Calculated properties

compound & symmetry & system & observed & theory & remark & highest optical phonon frequency at Γ [1/cm] \\
\hline
orthorhombic CsPbBr3 & Pnma & +2.4% uniaxial strain along [100] & - & PBEsol & without LO-TO splitting & 145 \\
GeAs2Te4 & R-3m & - & - & r2SCAN+rVV10 & without LO-TO splitting & 201 \\
Ta2Pd3Ag & P4mm & - & - & MACE-MPA-0 (machine-learned potential) & without LO-TO splitting & 194 \\
AlSc2N3 & Immm & -1.5% uniaxial strain along [001] & - & PBEsol & without LO-TO splitting & 637 \\
ZnCdMg2Se2S2 & C2 & - & - & r2SCAN & without LO-TO splitting & 342 \\
KCl2 & I4/mmm & on the lattice of RbCl2 & - & HSE06 & without LO-TO splitting & 476 \\
β-mercury(II) sulfide & F-43m & +1% biaxial strain in the (001) plane & HgS (F-43m): highest zone-centre phonon = 177 cm⁻¹ (film, optical spectra) & PET-OMAD-S+D3(BJ) (machine-learned potential) & without LO-TO splitting & 185 \\
TaSi2C3 & P3m1 & - & - & r2SCAN & without LO-TO splitting & 803 \\